DFT results

| Formula | Space group | System | measured | Functional | Remark | Result |
|---|---|---|---|---|---|---|
| Mg4Sn3GeAs8 | P1 | +1% uniaxial strain along [001] | - | HSE | - | computed direct band gap 1.362 eV; strain energy 0.411 meV atom⁻¹; uniaxial stress (tension positive) 0.660 GPa |
| Mg2GeO4 | I-42d | -3% biaxial strain in the (001) plane | unstrained Mg2GeO4 (Fd-3m): volume 10.01 Å³/atom (diffraction) | PET-MAD-S 1.6 (machine-learned potential) | - | volume 11.8 Å³/atom |
| Ni5Zn | P6/mmm | - | - | PET-OMat-S (machine-learned potential) | - | lowest zone-center optical phonon frequency (negative if imaginary) -115.2 cm-1 |
| BaO12Sr3Zr4 | P-42m | - | - | TASK | doubtful | directionally averaged hole effective mass (harmonic mean) 2.560 m0 |